{"formula": "CsLuS2", "sg": "R-3m", "xc": "HSE06@PBE", "calculated smallest direct gap [eV]": 3.852}
{"formula": "monoclinic Ga2PbO4", "sg": "Cc, #9", "case": "biaxially strained by +1.5% in the (001) plane, cell otherwise fixed", "xc": "PBE0@PBE", "calculated smallest direct gap [eV]": 5.640}
{"formula": "trigonal ScLaO3", "sg": "P3m1, #156", "case": "cell parameters taken from LaLuO3", "xc": "HSE06", "calculated smallest direct gap [eV]": 5.147, "lab value": "unstrained ScLaO3 (Pnma): band gap = 6.0 eV (onset of optical conductivity)"}
{"formula": "TiO2", "case": "isolated sheet", "xc": "HSE06", "calculated smallest direct gap [eV]": 4.461}
{"formula": "tetragonal LaNaSbI", "sg": "P4/mmm, #123", "xc": "HSE06", "calculated smallest direct gap [eV]": 0.336}
{"formula": "cubic CSiO4", "sg": "F-43m, #216", "xc": "PBEsol", "calculated smallest direct gap [eV]": 5.855}
{"formula": "trigonal ordered Mg0.5Hg0.5Se0.5Te0.5", "sg": "P3m1, #156", "case": "cell parameters taken from CdHgSeTe", "xc": "MS2", "calculated smallest direct gap [eV]": 0.157}
{"formula": "tetragonal ordered Hf0.5Zr0.5CO4", "sg": "I-4m2, #119", "case": "pressure: 6 GPa", "xc": "PBE", "calculated smallest direct gap [eV]": 4.843}
{"formula": "orthorhombic Zr3GeO8", "sg": "Cmmm, #65", "case": "cell parameters taken from Sn3GeO8", "xc": "HSE06@PBE", "calculated smallest direct gap [eV]": 4.210}
{"formula": "δ-PbCsI3", "sg": "Pnma, #62", "case": "shear strain of +1.2% between the [001] and [010] directions", "xc": "PBEsol", "calculated smallest direct gap [eV]": 2.429}
{"formula": "orthorhombic Sn2O3", "sg": "Cmcm, #63", "case": "cell parameters taken from Pb2O3", "xc": "HSE06@PBE", "calculated smallest direct gap [eV]": 2.127}
{"formula": "scheelite-type ReNaO4", "case": "+2.4% (001) biaxial strain", "xc": "WC", "calculated smallest direct gap [eV]": 3.614}
{"formula": "rhombohedral ordered Cd0.5Zn0.5Te", "sg": "R3m, #160", "xc": "GLLB-SC", "calculated smallest direct gap [eV]": 1.194}
{"formula": "monoclinic ordered Hf0.25Ti0.75O2", "sg": "C2/m, #12", "case": "[001] axis strained uniaxially by -1.5%", "xc": "r²SCAN", "calculated smallest direct gap [eV]": 2.325}
{"formula": "Sn3SiO8", "sg": "P2/m", "xc": "HSE06@PBE", "calculated smallest direct gap [eV]": 3.230}
{"formula": "MoTe2", "case": "isolated sheet, in-plane uniaxial ε = +0.8%, ⊥ shortest lattice translation", "xc": "HSE06@PBE", "calculated smallest direct gap [eV]": 1.715}
{"formula": "hexagonal CaKCO3F", "sg": "P-6m2, #187", "case": "biaxially strained by -3.6% in the (0001) plane, cell otherwise fixed", "xc": "HSE06@PBE", "calculated smallest direct gap [eV]": 6.364}
{"formula": "rutile SnO2", "xc": "PBE0@PBE", "calculated smallest direct gap [eV]": 3.475, "lab value": "band gap = 3.6 eV (300 K, optical)"}
{"formula": "monoclinic SiPSe3", "sg": "P21/c, #14", "xc": "HSE06@PBE", "calculated smallest direct gap [eV]": 2.127}
{"formula": "trigonal InAgAsCl", "sg": "P3m1, #156", "case": "+1% (0001) biaxial strain", "xc": "HSE06@PBE", "calculated smallest direct gap [eV]": 0.992}
{"formula": "SrTiO3", "sg": "Amm2", "case": "on the lattice of BaTiO3", "xc": "GW (G0W0 from PBE)", "calculated smallest direct gap [eV]": 4.875, "lab value": "unstrained SrTiO3 (cubic perovskite, Pm-3m): smallest direct gap = 3.75 eV (Γ-Γ)"}
{"formula": "tetragonal CdCaF4", "sg": "P4/mmm, #123", "xc": "GW (G0W0 from PBE)", "calculated smallest direct gap [eV]": 7.111}
{"formula": "TeMoO6", "case": "isolated sheet, cell parameters taken from WMoO6", "xc": "PBEsol", "remark": "doubtful: the gap is so narrow that the bands may be crossed or inverted", "calculated smallest direct gap [eV]": 0.153}
{"formula": "tetragonal Hf2PbSrO6", "sg": "P4/mmm, #123", "xc": "LDA", "calculated smallest direct gap [eV]": 3.162}